In experiments on Mg0.5Zn0.5O (alloy), the band gap is 4.5 eV (film). Sn(Mg) (site 3 of 3) in ZnMgO2 (space group No. 6) (substitution level 1/6) was studied in HSE06@PBE, where its calculated largest energy gap near the Fermi level equals 1.492 eV and its calculated energy gap between occupied and unoccupied states equals 1.492 eV.

A neutral O vacancy (next to 1 H) in KH2PO3S (space group Cm) (32-atom cell) was studied in PW91, where its calculated largest energy gap near the Fermi level equals 4.770 eV and its calculated energy gap between occupied and unoccupied states equals 4.770 eV.

Cl substituting for O (site 1 of 2) in HfZrSi2O8 (space group I-4) (1 in 16) was studied in DFT-r2SCAN, where its calculated largest energy gap near the Fermi level equals 4.267 eV and its calculated energy gap between occupied and unoccupied states equals 0.180 eV.

TiZr2HfO8 (space group No. 21) was studied in WC, where its calculated largest energy gap near the Fermi level equals 2.966 eV and its calculated energy gap between occupied and unoccupied states equals 2.966 eV.

Mo4SSe3Te4 (space group No. 6) was studied in r2SCAN+rVV10, where its calculated largest energy gap near the Fermi level equals 0.487 eV and its calculated energy gap between occupied and unoccupied states equals 0.487 eV.

In experiments on AgGaS2 (I-42d), the band gap is 2.73 eV (chalcopyrite, 300 K). chalcopyrite AgGaS2 (space group I-42d) was studied in DFT (LDA), where its calculated largest energy gap near the Fermi level equals 0.886 eV and its calculated energy gap between occupied and unoccupied states equals 0.886 eV.

As(S) (next to 2 Cd and 2 Zn) in Zn2CdS3 (space group No. 119) (substitution level 1/15) was studied in r2SCAN+D3(BJ)-ATM, where its calculated largest energy gap near the Fermi level equals 1.243 eV and its calculated energy gap between occupied and unoccupied states equals 0.533 eV.

Neutral Al(i) in Al3As2Sb (space group No. 119) (30-atom simulation cell) was studied in DFT-PBEsol, where its calculated largest energy gap near the Fermi level equals 0.602 eV and its calculated energy gap between occupied and unoccupied states equals 0.000 eV.

In experiments on TiSrO3 (Pm-3m), the band gap is 3.2 eV (298 K). Within mBJ, cubic TiSrO3 (space group No. 221) is found to have a calculated largest energy gap near the Fermi level of 2.799 eV and a calculated energy gap between occupied and unoccupied states of 2.799 eV.

In the lab, LiNbO3 (R3c) shows an optical gap of 3.78 eV. ilmenite-type LiNbO3 (space group R-3) was studied in HSE06@PBE, where its calculated largest energy gap near the Fermi level equals 5.916 eV and its calculated energy gap between occupied and unoccupied states equals 5.916 eV.

Within DFT (LDA), neutral V(Se) (site 1 of 4) in Zn4MgSSe4 (space group No. 160) (30-atom simulation cell) is found to have a calculated largest energy gap near the Fermi level of 1.219 eV and a calculated energy gap between occupied and unoccupied states of 1.219 eV.

Within DFT-HSE06, B substituting for C (next to 4 Si) in SiGeC2 (space group P-4m2) (1 in 16) is found to have a calculated largest energy gap near the Fermi level of 1.444 eV, a calculated energy gap between occupied and unoccupied states of 0.000 eV, a M_tot per cell of 0.998 μ_B and a highest spin moment of any atom of 0.222 μ_B.

BiSbSeTe2 (space group No. 8) was studied in r2SCANh, where its calculated largest energy gap near the Fermi level equals 0.615 eV and its calculated energy gap between occupied and unoccupied states equals 0.615 eV.

Within PBE0, a neutral S-on-Se antisite in Hg3Zn2CdS3Se3 (space group P31m) (36-atom cell) is found to have a calculated largest energy gap near the Fermi level of 1.980 eV and a calculated energy gap between occupied and unoccupied states of 1.980 eV.

In the lab, ZrO2 (phase not stated) shows a band gap of 5.8 eV (indirect). Within DFT-PBE, polar orthorhombic ZrO2 is found to have a calculated largest energy gap near the Fermi level of 3.857 eV and a calculated energy gap between occupied and unoccupied states of 3.857 eV.

In experiments on K2As2SnS6 (P-3), the optical gap is 1.89 eV (at an unstated temperature, by diffuse reflectance, on a powder). Within optB88-vdW, K2As2SnS6 (space group No. 147) is found to have a calculated largest energy gap near the Fermi level of 0.962 eV and a calculated energy gap between occupied and unoccupied states of 0.962 eV.

Within PBE0@PBE, a neutral O vacancy (4-fold site) in HfZr2SiO8 (space group I-4) (24-atom cell) is found to have a calculated largest energy gap near the Fermi level of 4.199 eV and a calculated energy gap between occupied and unoccupied states of 4.199 eV.

P(Si) (site 1 of 2) in SnSiC2 (space group No. 156) (substitution level 1/8) was studied in DFT-HSE06, where its calculated largest energy gap near the Fermi level equals 1.387 eV and its calculated energy gap between occupied and unoccupied states equals 0.000 eV.

Within r2SCAN+rVV10, Si(As) in Na3AsSe3 (space group No. 198) (substitution level 1/4) (remark: doubtful) is found to have a calculated largest energy gap near the Fermi level of 1.132 eV.

Neutral C(Si) (site 4 of 5) in SnSi5C6 (space group No. 156) (48-atom simulation cell) was studied in mBJ, where its calculated largest energy gap near the Fermi level equals 1.146 eV and its calculated energy gap between occupied and unoccupied states equals 1.146 eV.

AlIn5As6 (space group No. 1) was studied in mBJ, where its calculated largest energy gap near the Fermi level equals 0.823 eV and its calculated energy gap between occupied and unoccupied states equals 0.823 eV.

Within HSEsol, GeSi3 (space group No. 8) is found to have a calculated largest energy gap near the Fermi level of 0.810 eV and a calculated energy gap between occupied and unoccupied states of 0.810 eV.

When undoped CrO3 (Ama2) is measured, the optical gap is 2.0 eV. A neutral Cr vacancy in CrO3 (space group Ama2) (32-atom cell) was studied in DFT-HSE06 (remark: doubtful), where its calculated largest energy gap near the Fermi level equals 2.205 eV, its calculated energy gap between occupied and unoccupied states equals 2.205 eV, its M_tot per cell equals 0.000 μ_B and its highest spin moment of any atom equals 0.795 μ_B.

Neutral C(i) in CaCH2O3Cl (space group No. 12) (32-atom simulation cell) was studied in DFT-r2SCAN, where its calculated largest energy gap near the Fermi level equals 2.081 eV and its calculated energy gap between occupied and unoccupied states equals 2.081 eV.

A neutral S vacancy (site 3 of 4) in Cd3Zn2S4Se (space group Cm) (30-atom cell) was studied in HSE06@PBE, where its calculated largest energy gap near the Fermi level equals 1.659 eV and its calculated energy gap between occupied and unoccupied states equals 1.659 eV.

In experiments on undoped BiCuSeO (ZrCuSiAs type, P4/nmm), the band gap is 0.8 eV. A neutral Se vacancy in BiCuSeO (space group P4/nmm) (32-atom cell) was studied in SCAN, where its calculated largest energy gap near the Fermi level equals 0.267 eV and its calculated energy gap between occupied and unoccupied states equals 0.267 eV.

Within optB88-vdW, a neutral Mo-on-W antisite in WMo3S7Se (space group P3m1) (48-atom cell) is found to have a calculated largest energy gap near the Fermi level of 0.590 eV and a calculated energy gap between occupied and unoccupied states of 0.590 eV.

Within HSE06@PBE, F(O) in AuCsO (space group No. 139) (with 25% fluorine) (remark: doubtful) is found to have a calculated largest energy gap near the Fermi level of 1.138 eV.

Experimentally, Al0.5In0.5N (alloy, wurtzite, P63mc) has an optical gap of 2.56 eV (film, sputtered on sapphire, degenerate n-type 10^20-10^21 cm-3, Burstein-Moss shifted). Within DFT-PBEsol, Si(Al) (site 1 of 2) in AlInN2 (space group No. 156) (with 12.5% silicon) is found to have a calculated largest energy gap near the Fermi level of 0.441 eV and a calculated energy gap between occupied and unoccupied states of 0.000 eV.

Within rVV10, MoSeTe (space group No. 187) is found to have a calculated largest energy gap near the Fermi level of 0.516 eV and a calculated energy gap between occupied and unoccupied states of 0.516 eV.

Within DFT (LDA), SbBN2 (space group P-3m1) is found to have a calculated largest energy gap near the Fermi level of 1.442 eV and a calculated energy gap between occupied and unoccupied states of 1.442 eV.

Within DFT-HSE06, neutral V(Sc) in InSc2N3 (space group No. 139) (30-atom simulation cell) (remark: doubtful: the moment doesn't fit the electron count, so bands are partly filled on this k-mesh) is found to have a calculated largest energy gap near the Fermi level of 1.537 eV, a calculated energy gap between occupied and unoccupied states of 0.000 eV, a M_tot per cell of 2.748 μ_B and a highest spin moment of any atom of 0.374 μ_B.